{"formula": "hexagonal LaScO3", "sg": "P-6m2", "case": "3 GPa", "xc": "rev-vdW-DF2", "V/N [Å3/atom]": 18, "measured": "LaScO3 (Pnma) at ambient pressure: volume 13.31 Å³/atom (diffraction)"}
{"formula": "yuanjiangite (AuSn)", "xc": "DFT-PBEsol", "V/N [Å3/atom]": 23, "measured": "volume 22.35 Å³/atom (diffraction)"}
{"formula": "rock-salt LaTe", "sg": "Fm-3m", "case": "-4.5% biaxial strain in the (111) plane", "xc": "MACE-MPA-0 (machine-learned potential)", "V/N [Å3/atom]": 33, "measured": "unstrained LaTe (Fm-3m): volume 33.32 Å³/atom (diffraction)"}
{"formula": "tetragonal ordered Sc0.5Al0.5N", "sg": "P4/nmm", "case": "ε_biax = +0.8% in the (001) plane", "xc": "RPBE", "V/N [Å3/atom]": 10}
{"formula": "tetragonal BAl2AsSb2", "sg": "I-4m2", "xc": "DFT-PBEsol", "V/N [Å3/atom]": 23}
{"formula": "fcc Ti", "case": "ε_biax = -0.8% in the (111) plane", "xc": "optB86b-vdW", "V/N [Å3/atom]": 17, "measured": "unstrained Ti (P63/mmc): volume 17.66 Å³/atom (diffraction)"}
{"formula": "tetragonal ordered SrTe0.5Se0.5", "sg": "P4/mmm", "xc": "PET-OMAD-S (machine-learned potential)", "V/N [Å3/atom]": 33}
{"formula": "zinc-blende ZnS", "case": "7.5 GPa", "xc": "DFT-PBEsol", "V/N [Å3/atom]": 18, "measured": "ZnS (F-43m) at ambient pressure: volume 20.51 Å³/atom (diffraction)"}
{"formula": "trigonal ordered Sn0.25Si0.75", "sg": "P3m1", "case": "ε_biax = -1% in the (0001) plane", "xc": "LAK", "V/N [Å3/atom]": 24}
{"formula": "tetragonal LaNi2Si2", "sg": "I4/mmm", "xc": "DFT-PBE", "V/N [Å3/atom]": 16}
{"formula": "A15 Ta3Au", "sg": "Pm-3n", "xc": "DFT-PBEsol", "V/N [Å3/atom]": 17, "measured": "volume 17.78 Å³/atom (diffraction)"}
{"formula": "tetragonal ordered Sn0.5Si0.5O2", "sg": "I-4", "xc": "PET-OMAD-S (machine-learned potential)", "V/N [Å3/atom]": 18}